[DFT-PBE] MnZn (space group Pm-3m, #221): net moment = 1.38 μB per atom
[PBE+D3(BJ)] TiVS2Se2 (space group P3m1, #156): volume = 18.7 Å³ per atom
[RPBE] Nb (space group Im-3m, #229): elastic constant C44 = 16.74 GPa [expt.: C44 28.4 GPa (single crystal, 298 K)]
[DFT-PBE] MgZnSnSiO6 (space group R3, #146): mean electron mass = 0.31 electron masses
[PBE+D3(BJ)] 3R-WS2, -3% biaxial strain in the (0001) plane: volume = 16.6 Å³ per atom [expt.: unstrained WS2 (R3m): volume 17.74 Å³/atom (diffraction)]
[DFT-PBE] GaSc3N4 (space group P-6m2, #187): lowest optical phonon at the zone centre (negative if imaginary) = 122.4 cm⁻¹
[DFT (LDA)] VBC (space group P-6m2), on the lattice of MoBC: density of states within about 0.2 eV of the Fermi level = 0.694 states/eV per atom, mean Fermi velocity = 3.464 10⁵ m/s
[DFT (LDA)] NiCl2 (space group Fm-3m, #225): energy of formation = -0.23 eV per atom [expt.: NiCl2 (R-3m): formation enthalpy -73 kcal/mol (298 K)]
[DFT (r2SCAN)] Pb2Ni2OF6 (space group Fd-3m): largest spin moment on one atom = 1.760 μB
[PBE+D3(BJ)] Al2Cu (space group Immm, #71): density of states within about 0.2 eV of the Fermi level = 0.348 states/eV per atom
[optB88-vdW] InAl (space group R-3m, #166): volume = 23.3 Å³ per atom
[rSCAN] rutile FeF2 (space group P42/mnm, #136), +2% biaxial strain in the (001) plane, other dimensions held: net moment = 0.00 μB per atom [expt.: FeF2 (amorphous): saturation moment per atom 1.3 μB (film, approximate; saturated at high field, below 21 K, magnetization)]